Compound; Symmetry; Case; Functional; Result; measured
NaCd2GaSe3S; Cm; -; HSE; computed energy gap 2.17 eV; -
CdSnAsBi; I2_12_12_1, orthorhombic; -; PET-MAD-S 1.6 (machine-learned potential); formation energy per atom -0.05 eV/atom; -
Sn4Cu3; C2/m, monoclinic; in the Au3Sn4 lattice; GGA-PBEsol; density of states N(E) averaged over approximately EF ± 0.2 eV 0.482 states/eV per atom; -
β-TiAl2O5; -; +2% [001] uniaxial strain; r²SCAN; "a-axis length 3.562 Å; b 9.336 Å; c 9.864 Å; ρ_calc 3.682 g/cm^3; ⟨dNN⟩ 1.846 Å; shortest bond length from Ti to its first coordination sphere 1.836 Å"; "TiAl2O5 (orthorhombic pseudobrookite type, Cmcm): a = 3.593, b = 9.431, c = 9.637 Å (powder, 300 K, Cmcm setting, time-of-flight neutron diffraction, on the paper's own axes); unstrained TiAl2O5 (tielite (pseudobrookite type), Cmcm): density 3.73 g/cm³"
HfZrCr4; F-43m; -; PET-OMat-S (machine-learned potential); volume per atom 15.0 A^3/atom; -
HfVCN; P-6m2; on the lattice of HfNbCN; HSE; computed energy gap 0.00 eV; -
AlInAu2Pt2Ti2; P-4m2, tetragonal; -; r²SCAN; lowest ω_opt(Γ) (< 0 if imaginary) 31.18 1/cm; -
Fe5Hf; P2/m, monoclinic; -; r²SCAN; "ρ_calc 9.713 g/cm^3; ⟨dNN⟩ 2.496 Å; mean nearest-neighbour (NN) distance of hafnium for a coordination number of 8 2.631 Å"; -